trigonal Ca3SnNb2O9 in P-3m1; DFT-PBEsol; volume 12.9 Å^3/atom
NbW2Ge2Si4 in Fmm2; hybrid DFT (HSE06); volume 14.2 Å^3/atom
Zr3Pd4In2 in P-3m1; DFT (r2SCAN); volume 18.4 Å^3/atom
Mg4Ta2Pd3Ir3 in P4/mmm; vdW-DF-C09; volume 15.4 Å^3/atom
trigonal TeAs2 in P-3m1, at p = 1.5 GPa; rev-vdW-DF2; volume 24.3 Å^3/atom
monoclinic Li2HgSnS2Te2 in C2; PET-MAD-S 1.6 (machine-learned potential); volume 27.7 Å^3/atom
hexagonal NiSe in P6_3/mmc; SOGGA; volume 14.5 Å^3/atom [observed: volume 15.55 Å³/atom (diffraction)]
Cd2SnS3 in P-3m1; BEEF-vdW; volume 22.7 Å^3/atom
monoclinic CaNb2S6 in C2/m, -3% strain applied along the [100] axis; PET-OMat-S (machine-learned potential); volume 24.8 Å^3/atom
tetragonal YCuSi in P4/nmm; DFT (r2SCAN); volume 18.3 Å^3/atom [observed: YCuSi (P63/mmc): volume 18.49 Å³/atom (diffraction)]
monoclinic ordered BeZn0.5Cd2.5S4 in C2; SG4; volume 20.8 Å^3/atom
tetragonal CoSn2 in I4/mcm; MACE-MPA-0 (machine-learned potential); volume 18.6 Å^3/atom [observed: volume 18.42 Å³/atom (diffraction)]
trigonal Mg2SiO4 in P-3m1, -1.5% strain applied along the [1-100] axis; DFT (r2SCAN); volume 10.3 Å^3/atom [observed: unstrained Mg2SiO4 (Pnma): volume 10.36 Å³/atom (295 K, diffraction)]
AsPTe3 in C2/m; DFT (LDA); volume 26.1 Å^3/atom
BeCd3Se2Te2 in Pmm2; DFT (r2SCAN); volume 28.6 Å^3/atom
tetragonal HfRh5Ni2 in I4/mmm; DFT-PBEsol; volume 13.5 Å^3/atom
Pb3CdSe4 in I4/mmm; DFT-PBEsol; volume 26.8 Å^3/atom
monoclinic Ta4MoRuC2N4 in Cm, under biaxial strain of +1% in the (001) plane; DFT (r2SCAN); volume 11.7 Å^3/atom
trigonal BaFeIrO6 in P312, at p = 1.5 GPa; vdW-DF-cx (remark: doubtful); volume 13.8 Å^3/atom
tetragonal BaTa4C6 in P4/mmm; DFT (r2SCAN); volume 15.1 Å^3/atom
tetragonal TiCo2Al5 in I4/mmm; vdW-DF-C09; volume 13.7 Å^3/atom
tetragonal NaAlTiSe4 in I-4; optB88-vdW; volume 28.5 Å^3/atom
BaAg2SnSe3Te in P1, -2% biaxial strain in the (001) plane; hybrid DFT (HSE06); volume 29.6 Å^3/atom
monoclinic NbW2S5Te in Cm; GFN1-xTB (tight binding); volume 17.2 Å^3/atom